[MACE-MPA-0+D3(BJ) (machine-learned potential)] Mg₃ZnS₃Se in Amm2: ΔEf = -1.3 eV atom⁻¹
[MS2] C54 TiGe₂: density of states within about 0.2 eV of the Fermi energy = 0.354 states/eV per atom
[r²SCAN] (100)-oriented SrAuSi₃ surface in I4mm, film thickness 8.8 Å: average nearest-neighbor distance = 2.602 Å, film thickness t from the outermost nuclear positions = 6.834 Å, shortest interatomic distance = 2.419 Å
[HSE06@PBE] HgZn₃S₂Se₂ in Pmm2: calculated maximum bandgap in the neighbourhood of the Fermi energy = 1.609 eV, calculated occupied-unoccupied gap = 1.609 eV
[r²SCAN] Sc₃GaBAlN₆ in Cm (remark: doubtful: it includes the strain energy of another functional's geometry): ΔEf = -1.3 eV atom⁻¹
[SevenNet-l3i5 (machine-learned potential)] Cs₂BaHfS₄ in P-3m1, K_Ba defect, 1/4 substitution: ΔE_sub = 2.9 eV
[AM05] cubic BSb: GH = 86.52 GPa, VRH-averaged elastic modulus E = 203.7 GPa, elastic stiffness c11 = 192.7 GPa, elastic stiffness c12 = 61.48 GPa, elastic stiffness c44 = 104.2 GPa, polycrystalline Poisson's ratio ν (Hill average) = 0.177
[SevenNet-0 (machine-learned potential)] InGaO₃ in Cm: cell volume per atom = 13 Å³ per atom; vs measured: InGaO3 (P63/mmc): volume 11.42 Å³/atom (diffraction)
[GGA-PBEsol] RuCuAl₄ in R-3m: cell length a = 4.080 Å, cell parameter along the c axis = 20.27 Å
[HSE] MnZnBr₄ in P2/m, 2D sheet, 2-layer slab: total magnetic moment per atom = 0.8 μB/atom
[GGA-PBEsol] rock-salt TiN: cell length a = 4.206 Å, D_calc = 5.522 g/cm^3, average nearest-neighbor distance = 2.103 Å, shortest interatomic distance = 2.103 Å; vs measured: a = 4.23 Å, density 5.43 g/cm³ (face-centred cubic)
[rev-vdW-DF2] Ge2Bi3SbTe8 in Pm, sheet, 2 layers: cleavage energy = 0.3 J/m2